Calculated properties

[HSE06 hybrid DFT] Ni3Co2As2 (space group Ibam, No. 72): mean density of states in a window of roughly ±0.4 eV centred on EF = 0.460 states/eV per atom
[HSE06 hybrid DFT] NbW5Mo2 (space group I4/mmm), neutral Mo-on-Nb antisite, 32-atom cell, from the pure elements (remark: doubtful: it includes the strain energy of another functional's geometry): energy of formation = 0.26 eV
[HSE12] TiMoS2Se2 (space group P3m1), neutral F interstitial, 24-atom cell (remark: doubtful: the cell, or its vacuum, may be too small for this result): mean density of states in a window of roughly ±0.4 eV centred on EF = 0.121 states/eV per atom
[r²SCAN+SOC] LiTaRuSi (space group F-43m): electron effective mass = 0.35 mₑ
[PET-OMat-S (machine-learned potential)] Ni2Co3Ir (space group P3m1, No. 156): G_VRH = 100.6 GPa, Hill Young's modulus EH = 257.6 GPa, second-order elastic constant C11 = 358.6 GPa, second-order elastic constant C12 = 139.4 GPa, second-order elastic constant C13 = 105.1 GPa, second-order elastic constant C33 = 350.8 GPa
[r2SCAN meta-GGA] eulytine (bismuth orthosilicate), chromium-for-silicon substitution, 1 in 6: calculated max. energy gap near EF = 1.818 eV, calculated occupied-unoccupied gap = 1.818 eV; vs measured: undoped Bi4Si3O12 (I-43d): optical gap 4.35 eV (single crystal, transmission cut-off wavelength)
[r2SCAN meta-GGA] NaTlS3 (space group Cm), neutral Na vacancy, 30-atom cell: average outward movement of the atoms coordinating the defect site = -0.026 Å, largest displacement of a host atom = 0.295 Å
[LAK] Fe4HfGe6(0 0 1) (space group I-42m, No. 121), 13.0 Å film (remark: doubtful: it includes the strain energy of another functional's geometry): specific surface energy = 1.73 J/m²
[DFT (PBEsol)] barium silicide(0 1 0) (space group C2/m, No. 12), 8.3 Å film: specific surface energy = 0.72 J/m²
[r2SCAN meta-GGA] NaLa2TaO6 (space group R3): calculated max. energy gap near EF = 4.693 eV, calculated occupied-unoccupied gap = 4.693 eV
[DFT (PBEsol)] Co2PbF6 (space group P-31m, No. 162), neutral interstitial cobalt, 27-atom cell (remark: doubtful): calculated max. energy gap near EF = 0.372 eV
[HSE06 hybrid DFT] AuPt(1 1 0) (space group P4/nmm, No. 129), 7.9 Å film: workfunction = 5.37 eV
[DFT (PBEsol)] CuPtScMg (space group F-43m, No. 216), nickel-for-platinum substitution, 1 in 8: mean density of states in a window of roughly ±0.4 eV centred on EF = 0.576 states/eV per atom
[MACE-MPA-0+D3(BJ) (machine-learned potential)] low-cristobalite AlPO4 (space group C2221), Pb substituting for Al, 1 in 4: substitution energy E_sub = 6.17 eV
[DFT (PBEsol)] Pt2Rh7(0001) (space group P-31m, No. 162), 19.8 Å film: specific surface energy = 2.56 J/m²
[HSE06 hybrid DFT] Sn4InSr(0 1 0) (space group Immm, No. 71), 14.0 Å film: calculated energy gap = 0.00 eV
[HSE06 hybrid DFT] Sr2CuO3 (space group Immm), Al substituting for Cu, 1 in 5 (remark: doubtful: the average over energy may be far from the value at the Fermi level itself, and can even change the other way): mean density of states in a window of roughly ±0.4 eV centred on EF = 0.097 states/eV per atom
[HISS] Cr3Cu2SbS8 (space group R-3m, No. 166), silver-for-copper substitution, 1 in 4: net spin magnetization integrated over the cell = 17.92 μ_B, largest single-site spin moment (m_max) = 2.914 μ_B
[DFT (PBEsol)] RhBa2(11-20) (space group P-3m1, No. 164), 4.4 Å film: specific surface energy = 0.32 J/m²
[r²SCAN+rVV10] MnSn2O2Cl2 (space group C2/m) (remark: not the ground state): electron effective mass = 0.44 mₑ
[PET-MAD-S 1.6 (machine-learned potential)] In2Ga3P2Sb3 (space group Cm), Mg substituting for In (next to 2 P and 2 Sb), 1 in 6: substitution energy E_sub = -0.37 eV
[HSE06 hybrid DFT] IrCs2ClBr5(1 0 0) (space group I4mm, No. 107), 14.7 Å film: E_vac − E_CBM = 5.88 eV
[DFT (PBEsol)] Sn3In8Sr3 (space group C2/m, No. 12), neutral tin monovacancy (10-fold site), 28-atom cell, from the pure elements: energy of formation = 0.22 eV
[r²SCAN+SOC] Ca2PtPd (space group Fm-3m), (110) surface, 7.3 Å film: workfunction = 3.32 eV
[MACE-MPA-0 (machine-learned potential)] YSc3Al2N6 (space group Cm): G_VRH = 85.34 GPa, Hill Young's modulus EH = 216.4 GPa, Γ-point frequency of the computational cell's topmost phonon branch = 672.4 cm^-1, Sc2AlN3–Y2AlN3 mixing energy (C2/m endmembers as reference) = 26.48 meV/atom, Poisson's ratio νH in the Hill approximation = 0.268, polycrystalline longitudinal elastic wave velocity vl = 7.731 km s⁻¹
[r2SCAN meta-GGA] RuPdCaGe2 (space group I-4m2, No. 119), copper-for-palladium substitution, 1 in 5: substitution energy E_sub = 1.27 eV
[DFT (PBEsol)] Al3NiPt (space group P3m1): cell volume per atom = 14.7 Å^3/atom
[DFT-LDA] AgIn3Sb2Te2 (space group P-4m2): G_VRH = 18.20 GPa, Hill Young's modulus EH = 48.39 GPa, second-order elastic constant C11 = 75.76 GPa, second-order elastic constant C12 = 26.90 GPa, second-order elastic constant C13 = 39.52 GPa
[r2SCAN meta-GGA] barium zirconium oxide (space group Imma, No. 74), bismuth-for-zirconium substitution, 1 in 8 (remark: doubtful: the moment doesn't fit the electron count, so bands are partly filled on this k-mesh): net spin magnetization integrated over the cell = 0.778 μ_B, largest single-site spin moment (m_max) = 0.139 μ_B
[DFT-LDA] GaAlGe4Sb2 (space group I-4, No. 82): cell volume per atom = 25.3 Å^3/atom
[PBEsol+DMFT] CuAgCo2 (space group R3m, No. 160): calculated energy gap = 0.00 eV
[DFT (PBEsol)] Mn3Zn2Ga2 (space group C2/m), neutral Ga vacancy, 28-atom cell: mean density of states in a window of roughly ±0.4 eV centred on EF = 0.786 states/eV per atom, spin polarisation in the vicinity of the Fermi level = -25.08 %, net spin magnetization integrated over the cell = 33.63 μ_B, largest single-site spin moment (m_max) = 3.010 μ_B